First-principles data

DFT (r2SCAN) run on Ag2Hg7P8Br6 [C2/m] finished: unit-cell parameter a = 12.94 Å, unit-cell edge length b = 11.01 Å, length of lattice vector c = 8.174 Å
DFT (r2SCAN) run on wurtzite AlN [No. 186], Bi on the Al site, on 1 of 36 sublattice sites finished: unit-cell parameter a = 3.125 Å, length of lattice vector c = 5.024 Å, mean dopant-site bond length (CN = 4) = 2.272 Å, relative variation of the volume per atom = 2.076 %
DFT (r2SCAN) run on HfO2 [No. 137] finished: unit-cell parameter a = 3.561 Å, length of lattice vector c = 5.173 Å, density = 10.65 g/cm^3; vs observed: HfO2 (tetragonal, P42/nmc): density = 10 g/cm³ (high-temperature form)
DFT (r2SCAN) run on Sc2NbPt9 [No. 123] finished: unit-cell parameter a = 3.977 Å, length of lattice vector c = 11.94 Å
r2SCAN+rVV10 run on Pd2SeS3 [No. 4], Te on the Se site, on 1 of 4 sublattice sites finished: unit-cell parameter a = 5.677 Å, unit-cell edge length b = 5.567 Å, length of lattice vector c = 7.653 Å, mean dopant-site bond length (CN = 3) = 2.504 Å, relative variation of the volume per atom = 1.768 %
DFT (r2SCAN) run on MoCo3Al2 [No. 123], In on the Al site, 12.5% In substitution finished: unit-cell parameter a = 2.757 Å, length of lattice vector c = 9.474 Å, mean dopant-site bond length (CN = 8) = 2.527 Å, relative variation of the volume per atom = 2.578 %
DFT-PBEsol run on Fr2PtI6, film with its surfaces parallel to the (111) planes, with a thickness of about 13 Å, orientation given in the ordered crystal's own axes finished: unit-cell parameter a = 8.045 Å, average nearest-neighbor distance = 2.963 Å, height difference Δz between the highest and lowest atoms = 9.663 Å
DFT (r2SCAN) run on Li2MnBr4 [No. 65], Se on the Br site (5-fold site), on 1 of 16 sublattice sites finished: unit-cell parameter a = 7.792 Å, unit-cell edge length b = 10.97 Å, length of lattice vector c = 3.870 Å, mean dopant-site bond length (CN = 5) = 2.593 Å, relative variation of the volume per atom = -0.772 %
DFT (r2SCAN) run on rutile NiF2, Sb on the Ni site, on 1 of 8 sublattice sites finished: unit-cell parameter a = 4.726 Å, length of lattice vector c = 3.186 Å, mean dopant-site bond length (CN = 6) = 2.199 Å, relative variation of the volume per atom = 7.535 %
DFT (r2SCAN) run on LiYPo2 [No. 166] finished: unit-cell parameter a = 4.450 Å, length of lattice vector c = 21.82 Å
DFT (r2SCAN) run on SnSiGe2 [No. 38], Sb on the Si site, on 1 of 8 sublattice sites finished: unit-cell parameter a = 4.161 Å, unit-cell edge length b = 8.350 Å, length of lattice vector c = 11.78 Å, mean dopant-site bond length (CN = 4) = 2.719 Å, relative variation of the volume per atom = 2.922 %
DFT (r2SCAN) run on Ca3Ni2Sn4 [No. 12], Ga on the Sn site (9-fold site), on 1 of 16 sublattice sites finished: unit-cell parameter a = 11.17 Å, unit-cell edge length b = 4.542 Å, length of lattice vector c = 8.662 Å, ⟨d_NN⟩ at the dopant site = 2.315 Å, relative variation of the volume per atom = -1.074 %
hybrid DFT (HSE06) run on Cd3Zn2S2Te3 [No. 160] finished: unit-cell parameter a = 4.322 Å, length of lattice vector c = 53.35 Å, density = 5.280 g/cm^3, average nearest-neighbor distance = 2.581 Å, shortest interatomic contact = 2.330 Å
DFT-PBEsol run on Hf3Zr2CN4 [No. 139] finished: unit-cell parameter a = 3.213 Å, length of lattice vector c = 22.74 Å, density = 11.12 g/cm^3, average nearest-neighbor distance = 2.256 Å, shortest interatomic contact = 2.242 Å
DFT (r2SCAN) run on Hf4ZrC2N3 [No. 107] finished: unit-cell parameter a = 3.243 Å, length of lattice vector c = 22.96 Å
DFT (r2SCAN) run on Ti4AuGa3 [P4/mmm], Sn substituting for Ga (site 2 of 2), 1 in 12 finished: unit-cell parameter a = 2.829 Å, length of lattice vector c = 15.94 Å, mean dopant-site bond length (CN = 12) = 2.859 Å, relative variation of the volume per atom = 1.522 %
DFT-PBEsol run on Ni7Zn3 [No. 12], Al on the Ni site (site 2 of 4), 7.14% Al substitution finished: unit-cell parameter a = 12.79 Å, unit-cell edge length b = 3.549 Å, length of lattice vector c = 5.044 Å, mean dopant-site bond length (CN = 12) = 2.528 Å, relative variation of the volume per atom = 1.510 %
DFT (r2SCAN) run on L12 Pt3In [No. 221], Mg on the In site, on 1 of 8 sublattice sites finished: unit-cell parameter a = 4.004 Å, mean dopant-site bond length (CN = 12) = 2.805 Å, relative variation of the volume per atom = -0.743 %
DFT (r2SCAN) run on LaAgOSe [No. 129] finished: unit-cell parameter a = 4.129 Å, length of lattice vector c = 9.419 Å; vs observed: a = 4.125, c = 9.3 Å
DFT (r2SCAN) run on V5Al3 [No. 119] finished: unit-cell parameter a = 3.712 Å, length of lattice vector c = 16.12 Å, density = 5.019 g/cm^3, average nearest-neighbor distance = 2.625 Å, shortest interatomic contact = 2.624 Å
hybrid DFT (HSE06) run on Ga2TeSe, freestanding sheet finished: unit-cell parameter a = 3.943 Å, unit-cell edge length b = 6.794 Å, height difference Δz between the highest and lowest atoms = 5.112 Å
DFT (r2SCAN) run on CaRhN [P4/mmm], C substituting for N, 1 in 8 finished: unit-cell parameter a = 3.588 Å, length of lattice vector c = 3.762 Å, mean dopant-site bond length (CN = 2) = 1.819 Å, relative variation of the volume per atom = 0.411 %
DFT (r2SCAN) run on HfZr3N2 [No. 65], Mo on the Hf site, on 1 of 4 sublattice sites finished: unit-cell parameter a = 7.513 Å, unit-cell edge length b = 7.658 Å, length of lattice vector c = 6.550 Å, mean dopant-site bond length (CN = 3) = 2.198 Å, relative variation of the volume per atom = -1.529 %
DFT (r2SCAN) run on In4Ga2PAs5 [P1], Hg substituting for In (site 1 of 4), 1 in 12 finished: unit-cell parameter a = 4.178 Å, unit-cell edge length b = 8.339 Å, length of lattice vector c = 9.431 Å, mean dopant-site bond length (CN = 4) = 2.611 Å, relative variation of the volume per atom = -0.117 %